| Compound | Space group | Theory | Cell volume per atom [Å^3/atom] | experiment |
|---|---|---|---|---|
| Ba3LiO20ScSi4TeZn4 | C2 | r2SCAN | 13 | - |
| Sr3Ge2N2 | P21/m | r2SCAN | 22 | volume = 22.34 Å³/atom (diffraction) |
| CuInS5Zn3 | C2221 | r2SCAN | 20 | - |
| CuPdSe2 | Pmna | r2SCAN | 21 | - |
| Hf5NiSn3 | P63/mcm | r2SCAN | 20 | - |
| CaRhCu | Imma | r2SCAN+rVV10 | 17 | - |
| Y2PtSn | Fm-3m | r2SCAN | 24 | - |
| CCr6N2 | P-31m | r2SCAN | 10 | - |
| AgGeLu | P-62m | r2SCAN | 20 | - |
| ClHoO3Ti | C2/m | r2SCAN | 15 | - |
| Fe3Ni5 | I4/mmm | r2SCAN | 11 | - |
| B6Fe2Sm | Immm | r2SCAN | 9 | - |
| CFO3Tl3 | P21 | r2SCAN+rVV10 | 17 | CFO3Tl3 (P21/m): volume = 18.27 Å³/atom (diffraction) |
| Nb36RhSi23 | Pmm2 | r2SCAN | 16 | - |
| HfNb2O24P6Sn | R3 | r2SCANh | 14 | - |
| yttrium tritelluride (YTe3) | Cmcm | r2SCAN+D4 | 30 | - |
| MgCdBr4 | R-3m | HSE06 | 32 | - |
| MgTeO4 | P2/c | r2SCANh | 11 | - |
| CaI6Sr2 | P42/mnm | HSE06 | 47 | - |
| DyGaPd2 | Pnma | r2SCAN | 18 | - |
| CaCd2As2 | P-3m1 | r2SCAN | 24 | volume = 23.99 Å³/atom (diffraction) |
| Ba2O5W | P1 | HSE06 | 20 | - |
| Ni2Rh3 | C2/m | r2SCAN | 13 | - |
| O32Ti7Zn16Zr | C2/m | r2SCANh | 11 | - |